Simulation summary

Calculations on PtCu3 (Pm-3m) with PET-OMAD-S (machine-learned potential) yield a shear modulus (Hill average) of 59.75 GPa, a Young's modulus (Hill average) of 161.8 GPa, an elastic constant C11 of 226.7 GPa, an elastic constant C12 of 163.6 GPa, an elastic constant C44 of 91.42 GPa and a highest zone-centre vibration of the computed cell of 248.8 cm⁻¹. With PBEsol, we obtain for Ga$_{2}$AlP$_{3}$ (P3m1, #156) a volume of 20 Å³ per atom. Calculations on TaNbC (P3m1, #156) (1/1 superlattice) with LDA yield a formation energy of -0.6 eV per atom. With PBEsol, we obtain for wurtzite CdS (P6$_{3}$mc, #186) a density of 4.830 g/cm³, a mean distance to the nearest neighbour of 2.525 Å, a lattice constant a of 4.131 Å, a lattice constant c of 6.722 Å and a shortest distance from Cd to another atom of 2.525 Å. Experimentally, it has a density of 4.82 g/cm³ (300 K) and a = 4.135 Å (300 K). Calculations on hexagonal ZnTe (P6$_{3}$mc, #186) with PBEsol (remark: without LO-TO splitting) yield a highest zone-center phonon of 184 cm⁻¹. In experiments on ZnTe (F-43m), the highest zone-centre phonon is 176.8 cm⁻¹ (inelastic neutron scattering at room temperature). Calculations on B4 ZnO (ε$_{biax}$ = -0.8% in the (0001) plane) with PBE yield an energy relative to the unstrained cell of 1.125 meV/atom and a mean in-plane stress, positive in tension of -1.719 GPa. With PBE, we obtain for α-Ti (at p = 15 GPa) a density of states within about 0.2 eV of the Fermi level of 0.979 states/eV per atom and a mean Fermi velocity of 2.740 10⁵ m/s. With PBE, we obtain for hcp Re a volume of 15 Å³ per atom. In the lab, it shows a volume of 14.71 Å³/atom (diffraction). Calculations on rock-salt YSe (Fm-3m, #225) with PBEsol (remark: without LO-TO splitting) yield a highest zone-center phonon of 213 cm⁻¹. With GW (G₀W₀@PBE), we obtain for cubic BAs (ε$_{biax}$ = +0.8% in the (111) plane) a theoretical smallest direct gap of 3.990 eV. When unstrained BAs (F-43m) is measured, the smallest direct gap is 4.12 eV (298 K, ellipsometry). With PET-OMAD-S (machine-learned potential), we obtain for LaIn3 (Pm-3m) (+3% uniaxial strain along [110]) a volume of 26 Å³ per atom. Calculations on wurtzite CdSe (P6$_{3}$mc, #186) with GW (G₀W₀@PBE) yield a theoretical band gap of 1.3 eV. Experimentally, it has a band gap of 1.73 eV (wurtzite). With PBEsol, we obtain for YGaN$_{2}$ (P-4m2, #115) (ε$_{biax}$ = +0.75% in the (110) plane) a theoretical band gap of 0.4 eV. With HSE06@PBE, we obtain for CaTa$_{2}$O$_{6}$ (P-31m, #162) a theoretical smallest direct gap of 6.076 eV. With PBEsol, we obtain for epsilon-ZrH$_{2}$ a resistivity times mean free path, ρλ (in the basal plane) of 19.91 10⁻¹⁶ Ω m² and a resistivity times mean free path, ρλ (along c) of 17.56 10⁻¹⁶ Ω m². Calculations on L12 LaSn3 (Pm-3m) with WC yield a formation energy of -0.6 eV per atom. As measured, it has a formation enthalpy of -253.6 kJ/mol.